First-principles data

C12H10Br2CdN2O4 in P-1
functional: MACE-MPA-0+D3(BJ) (machine-learned potential)
remark: doubtful: it relaxed to a cell whose proportions differ from the given one's by over 8%
wavenumber of the lowest-lying optical phonon at the Brillouin zone centre (negative if imaginary): 21.82 cm-1

YGaSiGe in P4/mmm
functional: DFT-PBEsol
cell volume per atom: 18.4 A^3/atom

C10H24Cu2N4O8 in P-1, at 1 GPa
functional: r²SCAN+D3(BJ)
remark: not the ground state
wavenumber of the lowest-lying optical phonon at the Brillouin zone centre (negative if imaginary): 63.97 cm-1

Mg2VO3 in Immm, +2% uniaxial strain along [010]
functional: PET-OMat-S+D3(BJ) (machine-learned potential)
energy relative to the unstrained structure: 3.604 meV atom⁻¹
uniaxial normal stress (compression negative): 5.609 GPa

ordered Mn3Si1.5Ge0.5 in R3m, at 3 GPa
functional: DFT-PBEsol
net magnetic moment μ: 0.58 Bohr magnetons per atom

Ni2GeSe4 in Fd-3m
functional: DFT-r2SCAN
ρ: 6.085 g/cc
avg. NN distance rNN: 2.452 Å
a-axis lattice constant: 10.34 Å
average distance from the Se site to its first coordination shell: 2.446 Å

ordered MnSn0.5Ge0.5 in I4mm, +3% biaxial strain in the (001) plane, other dimensions held
functional: r²SCAN-L
mean density of states in a window of roughly ±0.2 eV centred on EF: 0.882 states/eV per atom
avg. Fermi velocity vF: 1.220 10⁵ m/s
energy relative to the unstrained structure: 22.09 meV atom⁻¹
mean in-plane stress σ∥ (positive = tensile): 8.031 GPa

Ca2PbI6 in P-31m
functional: rev-vdW-DF2
remark: without LO-TO splitting
highest optical phonon frequency at Γ: 187 cm-1

K2Zn2STeSe in Cm
functional: DFT-PBEsol
ρ: 3.899 g/cc
avg. NN distance rNN: 2.590 Å
a-axis lattice constant: 13.45 Å
b: 4.176 Å
length of lattice vector c: 8.013 Å
cell angle beta (conventional cell): 122.1 degrees

FeRh3Ni3 in I4mm
functional: DFT (LDA)
mean density of states in a window of roughly ±0.2 eV centred on EF: 1.584 states/eV per atom
spin polarisation in the vicinity of the Fermi level: -7.19 %
largest on-site spin moment: 2.241 Bohr magnetons

C2HCl5 in Pnma
functional: r²SCAN+D3(BJ)
cell volume per atom: 21.2 A^3/atom

USb2 in P4/nmm
functional: OFR2
remark: not the ground state
calculated band-gap energy: 0.00 eV
lab value: band gap 0 eV (a metal, no gap)